When GaAlTe3 [Cc] is calculated with HSE, the computed bandgap energy is 1.62 eV.

When AlSbAs₂ [No. 8] is calculated with HISS, the computed bandgap energy is 0.00 eV.

We ran HSE on BiInF₄ [No. 15] (lattice fixed to that of LuInF₄) and found that its computed bandgap energy is 2.98 eV.

When Au₂BrI [No. 113] is calculated with DFT-LDA, the computed bandgap energy is 1.37 eV.

We ran HSE12s on Zr2TiGa [P4/mmm] and found that its computed bandgap energy is 0.00 eV.

When BaPb2Te3 [P-3m1] is calculated with AM05, the computed bandgap energy is 1.30 eV.

We ran BEEF-vdW on Ga₃BNAs₃ [No. 38] and found that its computed bandgap energy is 0.00 eV.

We ran HSE on RbAlPH [No. 186] and found that its computed bandgap energy is 2.97 eV.

When NaCl-type barium oxide (at p = 2 GPa) is calculated with HSE, the computed bandgap energy is 3.27 eV. In experiments on BaO (Fm-3m) at ambient pressure, the band gap is 3.9 eV.

When Cd2Hg2SSeTe2 [Amm2] is calculated with HSE, the computed bandgap energy is 0.55 eV.

When Fr2MnI2Cl4 [I4/mmm] (+0.5% biaxial strain in the (001) plane) is calculated with HSEsol, the computed bandgap energy is 0.83 eV.

We ran r2SCAN+SOC on Si₂GeSn [No. 8] (uniaxial strain ε = -0.5% along [010]) (remark: doubtful: the gap is so narrow that the bands may be crossed or inverted) and found that its computed bandgap energy is 0.04 eV.

When YAu₃P [No. 99] is calculated with HSE, the computed bandgap energy is 0.00 eV.

We ran evGW@r2SCAN on Rb₂Na₂HgAs₂ [No. 166] and found that its computed bandgap energy is 1.83 eV.

We ran LMBJ on Cs₂MgH₄ [No. 139] and found that its computed bandgap energy is 4.92 eV.

We ran MGGAC on potassium fluoroselenite (KSeO₂F) [No. 11] and found that its computed bandgap energy is 4.03 eV.

When Sr3GaO [Pm-3m] is calculated with r²SCAN, the computed bandgap energy is 0.00 eV.

When RbLiTe [No. 187] is calculated with revPBE0, the computed bandgap energy is 3.66 eV.

We ran HSE on LaPt₂As₂ [No. 139] and found that its computed bandgap energy is 0.00 eV.

When TaVIr₂O₈ [No. 71] (+1% biaxial (001) strain at constant perpendicular cell length) is calculated with HISS, the computed bandgap energy is 0.00 eV.

When V₂SSeTe₂ [No. 160] is calculated with HSE, the computed bandgap energy is 0.00 eV.

We ran HSE on Ag₂PdS₂ [No. 36] (lattice fixed to that of Na₂PdS₂) and found that its computed bandgap energy is 0.93 eV.

We ran GGA-PBEsol on CaNi₃ZnAl [No. 10] (uniaxial strain ε = -1.5% along [100]) and found that its computed bandgap energy is 0.00 eV.

When Al₂B [No. 164] (lattice fixed to that of Al₂C) is calculated with HSE06+D3(BJ), the computed bandgap energy is 0.00 eV.

When Ba4NiZn [P4/mmm] is calculated with r²SCAN, the computed bandgap energy is 0.00 eV.

We ran DD-r2SCANH+SOC on Mg₄OTe₃ [No. 160] and found that its computed bandgap energy is 2.00 eV.

We ran r2SCAN+rVV10 on V₂Ru₃Zn [No. 123] and found that its computed bandgap energy is 0.00 eV.

When TaNb₂Al [No. 123] is calculated with MS0, the computed bandgap energy is 0.00 eV.

When In₃GaAs₃Sb [No. 6] (uniaxial strain ε = +1.5% along [001]) is calculated with r²SCAN, the computed bandgap energy is 0.00 eV.

We ran HSE on chalcopyrite magnesium silicon nitride and found that its computed bandgap energy is 4.74 eV. Experiment gives MgSiN2 (wurtzite-type superstructure, orthorhombic, Pna21) a band gap of 5.6 eV (powder, X-ray absorption and emission spectroscopy).

We ran HSE06+D3(BJ) on AsSe₃S₂F [No. 1] and found that its computed bandgap energy is 1.64 eV.

We ran HSE on Lu4O4H3F [Pm] and found that its computed bandgap energy is 4.46 eV.